HSE06 gives PbCd3S4 (space group Cm) (+3% biaxial strain in the (100) plane, other dimensions held) a theoretical energy band gap of 1.77 eV.

PBEsol predicts that Li₂MgZnH₆ (space group R3) (under an applied pressure of 12 GPa) has a theoretical energy band gap of 2.80 eV.

MS1 gives CsRbBi₂S₄ (space group C2) (under +2.4% shear between [100] and [010]) a theoretical energy band gap of 2.12 eV.

HSE06 predicts that PbGe₅Si₂ (space group Pmm2) (remark: doubtful) has a theoretical energy band gap of 0.40 eV.

TASK predicts that AgLi2LaP2 (space group P-3m1) (+1.5% uniaxial strain along [0001]) has a theoretical energy band gap of 1.08 eV.

PBEsol gives RbCdClBr2 (space group P21/m) (+1.5% biaxial strain in the (001) plane, other dimensions held) a theoretical energy band gap of 2.96 eV.

WC predicts that Nb₂Sn (space group Cmmm) has a theoretical energy band gap of 0.00 eV.

HSE06 gives Cd3Pt4Al (space group I4/mmm) a theoretical energy band gap of 0.00 eV.

HSE06 predicts that HCl (space group P63mc) has a theoretical energy band gap of 6.99 eV.

SCAN0 predicts that Lu₂BiSbO₆ (space group R3) (biaxial ε_∥ = -1%, (0001) plane) has a theoretical energy band gap of 4.85 eV.

DD-r2SCANH predicts that 2H-MoTe2 (space group P63/mmc) (-1.5% uniaxial strain along [0001]) has a theoretical energy band gap of 1.03 eV. Measurements on unstrained MoTe2 (2H hexagonal, P63/mmc) find a band gap of 0.83 eV.

rMS-RPBEl gives Nb3NiMo4 (space group P4/mmm) a theoretical energy band gap of 0.00 eV.